Computed values

orthorhombic Zr<sub>4</sub>TeSe<sub>3</sub> (Pmm2, orthorhombic); HSE06; volume: 20.6 Å3/atom
monoclinic HfZr<sub>4</sub>In (P2/m, monoclinic); PBEsol; volume: 21.7 Å3/atom
hexagonal Au<sub>2</sub>Bi<sub>3</sub> (P6<sub>3</sub>/mmc, hexagonal); r2SCAN; volume: 27.5 Å3/atom
CuAsO4 (I41md); r2SCAN; volume: 9.5 Å3/atom
Au8Ga3Sn2 (C2/m); r2SCAN; volume: 20.6 Å3/atom
tetragonal H<sub>4</sub>NBr; HSE06+D3; volume: 11.2 Å3/atom; vs expt.: volume 11.70 Å³/atom (diffraction)
Fe4Co3Ni (Pmmm); r2SCAN; volume: 11.4 Å3/atom
tetragonal Hf<sub>5</sub>Fe<sub>4</sub>Zn (P4/mmm, tetragonal); PET-OMat-S (machine-learned potential); volume: 15.9 Å3/atom
HfTiO4 (I41md); PBEsol; volume: 11.5 Å3/atom
Cd5Se3Te2 (R3m); r2SCAN; volume: 31.3 Å3/atom
Al$_4$NiIrRu$_4$ (P4mm); PBEsol; volume: 13.0 Å3/atom
Ca3Cu2Al7 (C2/m); MACE-MPA-0 (machine-learned potential); volume: 19.3 Å3/atom
AgInBi (Immm); PET-OMAD-S (machine-learned potential); volume: 24.1 Å3/atom
orthorhombic ZrNbBi (Fmmm, orthorhombic); PET-OMat-S (machine-learned potential); volume: 22.9 Å3/atom
tetragonal TaAu<sub>4</sub> (I4/mmm, tetragonal); r2SCAN; volume: 17.5 Å3/atom
trigonal ZrSn<sub>2</sub>S<sub>6</sub> (P-31m, trigonal); LDA; volume: 21.8 Å3/atom
monoclinic HfZr<sub>2</sub>Ir<sub>2</sub>Cu (C2/m, monoclinic); PBEsol (remark: doubtful: it relaxed to a cell whose proportions differ from the given one's by over 8%); volume: 17.1 Å3/atom
Zr5TiN6 (P-6); MS0; volume: 12.7 Å3/atom
cubic ZrAuNi<sub>4</sub> (F-43m, cubic); PBEsol; volume: 12.8 Å3/atom
tetragonal Cs<sub>2</sub>NbSeCl<sub>5</sub> (I4mm, tetragonal); GAM; volume: 33.6 Å3/atom
Sc6BiSe3 (P21/m); r2SCAN; volume: 22.7 Å3/atom
orthorhombic InTeS (Cmcm, orthorhombic); PBEsol; volume: 25.7 Å3/atom
monoclinic Hg<sub>2</sub>Cd<sub>3</sub>S<sub>3</sub>Te<sub>2</sub> (Cm, monoclinic); Stillinger-Weber (force field); volume: 28.1 Å3/atom
monoclinic BaSeAsPO<sub>8</sub> (Cm, monoclinic); PBEsol; volume: 14.5 Å3/atom
orthorhombic HfNb<sub>5</sub>Pd<sub>4</sub>Al<sub>6</sub> (Amm2, orthorhombic); HSE06; volume: 16.9 Å3/atom
trigonal ScHf<sub>2</sub>N<sub>3</sub> (P-3m1, trigonal); PET-OMat-S (machine-learned potential); volume: 11.6 Å3/atom
Sc2Al3InTe8 (C2/m); PBEsol; volume: 29.4 Å3/atom
tetragonal NbW<sub>5</sub>Mo<sub>4</sub> (P4/mmm, tetragonal); PBEsol; volume: 15.7 Å3/atom
tetragonal Ni<sub>4</sub>Ag<sub>3</sub> (I4/mmm, tetragonal); MACE-MPA-0 (machine-learned potential); volume: 14.0 Å3/atom
hexagonal CoCuSn<sub>2</sub> (P-6m2, hexagonal); PET-OMat-S (machine-learned potential); volume: 18.2 Å3/atom
monoclinic Ta<sub>16</sub>AlGa (C2/m, monoclinic); PET-MAD-S 1.6 (machine-learned potential); volume: 17.7 Å3/atom
monoclinic Zr<sub>4</sub>Ta<sub>2</sub>Si<sub>5</sub> (C2/m, monoclinic); r2SCAN; volume: 19.8 Å3/atom